{"compound": "SbI", "space_group": "C2/m", "method": "HSE06", "calculated Eg^dir [eV]": 1.31}
{"compound": "Ag3V2F14", "space_group": "P3", "method": "r2SCAN+U", "formation energy [eV atom⁻¹]": -2.21}
{"compound": "IrF6", "space_group": "Im-3m", "method": "PBE", "net spin moment [Bohr magnetons per atom]": 0.00}
{"compound": "Li2Fe2OSe3", "space_group": "Pc", "method": "r²SCAN", "largest altermagnetic splitting between spin-up and spin-down bands [eV]": 0.21, "avg. altermagnetic splitting ΔE_avg [eV]": 0.039, "energy by which the lowest altermagnetic ordering is favored over its best non-AM competitor [meV per magnetic atom]": 72.9}
{"compound": "VRh2Pd2", "space_group": "Cmcm", "method": "r²SCAN", "density ρ [g/cm3]": 11.15, "cohesive energy [eV atom⁻¹]": 5.02, "DOS at EF [per eV per atom]": 0.938}
{"compound": "lithium zinc nitride", "space_group": "F-43m", "system": "gap: HSE06, wavelength: 589, thickness: 500", "method": "r2SCAN+rVV10", "calculated Kane parameter Ep for the transition across the lowest direct bandgap [eV]": 6.73}
{"compound": "Zr6Co2Cu", "space_group": "I4/mcm", "method": "PBE", "density ρ [g/cm3]": 7.25, "energy relative to the most stable decomposition products [meV per atom]": 8, "cohesive energy [eV atom⁻¹]": 5.86, "DOS at EF [per eV per atom]": 1.03}
{"compound": "caesium perrhenate", "space_group": "I4_1/a", "experiment": "CsReO4 (orthorhombic H0_4, Pnma): density = 4.99 g/cm³", "method": "r²SCAN", "density ρ [g/cm3]": 4.95, "energy relative to the most stable decomposition products [meV per atom]": -200, "cohesive energy [eV atom⁻¹]": 5.32}
{"compound": "LiMg(CN2)(N3)", "space_group": "P21/m", "method": "r²SCAN", "density ρ [g/cm3]": 2.16, "energy relative to the most stable decomposition products [meV per atom]": 77, "cohesive energy [eV atom⁻¹]": 4.80}
{"compound": "Ta4VO4", "space_group": "Cmmm", "method": "PBE", "cell volume per atom [Å³/atom]": 12.4}
{"compound": "P2O5", "space_group": "I213", "method": "DD-r2SCANH", "bandgap difference (lowest direct − fundamental, DD-r2SCANH) [eV]": 0.19}
{"compound": "K4Ra2PbAs4", "space_group": "P6_3cm", "method": "r2SCAN+rVV10", "calculated band gap Eg [eV]": 0.49}
{"compound": "potassium hexabromoselenate(IV)", "space_group": "P-3", "method": "G0W0 with spin-orbit coupling", "calculated band gap Eg [eV]": 3.16}
{"compound": "RbLuZnSe3", "space_group": "Cmcm", "method": "HSE06", "calculated Eg^dir [eV]": 3.13}
{"compound": "MnFe4Co2", "space_group": "R-3m", "method": "r²SCAN", "formation energy [eV atom⁻¹]": -0.11}
{"compound": "CsCrBr3", "space_group": "P21/c", "method": "r2SCAN+rVV10", "calculated band gap Eg [eV]": 1.35}
{"compound": "SrCaMn2O6", "space_group": "C222_1", "method": "r2SCAN+U", "formation energy [eV atom⁻¹]": -2.51}
{"compound": "Tc4CH", "space_group": "Cmcm", "method": "the learned potential PET-MAD, at its own relaxed structure and not DFT's", "mean atomic volume of the MLFF-optimized structure [Å³/atom]": 11.11, "MLIP formation energy (MLIP-relaxed structures) [eV atom⁻¹]": 0.019, "MLIP energy above competing phases (MLIP-relaxed structures) [meV per atom]": 103}
{"compound": "HfTi2O6", "space_group": "P4_2/mnm", "method": "r2SCAN+rVV10", "compression modulus [GPa]": 217}
{"compound": "CuScSnSe3", "space_group": "Cmcm", "method": "r²SCAN", "density ρ [g/cm3]": 5.85, "energy relative to the most stable decomposition products [meV per atom]": 49, "cohesive energy [eV atom⁻¹]": 4.10}
{"compound": "Mg4As2Te", "space_group": "R-3m", "method": "HSE06", "calculated band gap Eg [eV]": 1.34}
{"compound": "La4Pt5Bi", "space_group": "P4/m", "system": "spin-unpolarized", "method": "PBE", "cell volume per atom [Å³/atom]": 24.6}
{"compound": "Tl3SiTe3", "space_group": "R-3", "method": "HSE06", "calculated band gap Eg [eV]": 1.64}
{"compound": "Mg2FeTcO6", "space_group": "R3", "method": "a learned potential, on a structure that the potential relaxed and DFT didn't", "volume of the MLFF-optimized structure without DFT optimization [Å³/atom]": 10.31, "MLIP formation energy (MLIP-relaxed structure, no DFT relaxation) [eV atom⁻¹]": -2.132, "ML-potential decomposition energy (negative if stable, structure relaxed by the potential and not by DFT) [meV per atom]": 75}
{"compound": "Mn2NCl", "space_group": "Pna2_1", "method": "PBE", "formation energy [eV atom⁻¹]": -0.35}
{"compound": "EuMg2Bi2", "space_group": "P-3m1", "experiment": "saturation moment per atom = 1.36 μB (trigonal CaAl2Si2-type, single crystal, 2 K, SQUID magnetometry)", "method": "r²SCAN", "net spin moment [Bohr magnetons per atom]": 0.00}
{"compound": "NiGa4SiS4", "space_group": "I-4", "method": "r²SCAN", "compression modulus [GPa]": 80}
{"compound": "EuIrGa", "space_group": "Pnma", "method": "r²SCAN", "density ρ [g/cm3]": 11.44, "cohesive energy [eV atom⁻¹]": 4.74, "DOS at EF [per eV per atom]": 0.73}
{"compound": "Cs2RbBiF6", "space_group": "Fm-3m", "experiment": "volume = 22.96 Å³/atom (diffraction)", "method": "r²SCAN", "cell volume per atom [Å³/atom]": 23.6}
{"compound": "RaBiO2I", "space_group": "Cmcm", "method": "r2SCANh", "net spin moment [Bohr magnetons per atom]": 0.00}
{"compound": "ScPd2Ga", "space_group": "Fm-3m", "method": "r²SCAN", "formation energy [eV atom⁻¹]": -0.88}
{"compound": "CsV2F6", "space_group": "Imma", "method": "r²SCAN", "highest magnetic moment on any atom [μB]": 1.94, "magnetization [T]": 0.41, "absolute value of the spin polarization at EF [%]": 100}